At the OFR2 level, RhNiZnGa in F-43m ((110) biaxial strain, ε_∥ = +3.6%, ε_⊥ = 0) shows a DOS near E_F (about ±0.2 eV) of 0.528 states/eV per atom, a mean magnitude of the group velocity on the Fermi surface of 4.385 10⁵ m/s, an energy difference ΔE with respect to the unstrained lattice of 35.78 meV atom⁻¹ and a mean biaxial stress (tension positive) of 12.55 GPa.
At the r²SCAN+SOC level, D019 Fe3Ge in P63/mmc shows a magnetic moment of 1.8 μB per atom. When Fe3Ge (P63/mmc) is measured, the saturation moment per atom is 1.65 μB (Ni3Sn type (D019), extrapolated to 0 K).
At the HSE06 level, BaIr2BAs in I4mm (+3.6% shear, axes [110] and [001]) shows a DOS near E_F (about ±0.2 eV) of 0.213 states/eV per atom.
At the OFR2 level, Cu3BiTe4 in I-42m (remark: doubtful: it includes the strain energy of another functional's geometry) shows a ΔH_f of -0.1 eV atom⁻¹.
According to HSE06+D3(BJ), SO3 in P21/c has a calculated E_g of 7.5 eV.
According to PET-MAD-S 1.6 (machine-learned potential), Nb2Zr2CN3 in R-3m has a lowest Γ-point phonon frequency excluding acoustic modes (imaginary reported as negative) of 106.5 1/cm.
At the PBEsol level, brownmillerite Ba2In2O5 (uniaxially strained by -2% along [010]) shows a mean atomic volume of 17 Å³/atom. As measured, unstrained Ba2In2O5 (Ima2) has a volume of 16.97 Å³/atom (diffraction).
At the HSE06+D3 level, C7H7IN2S in P-1 (at a pressure of 2 GPa) shows a calculated minimum direct band gap of 4.046 eV and a directional harmonic mean hole mass ⟨1/m_h*⟩⁻¹ of 1.829 m₀.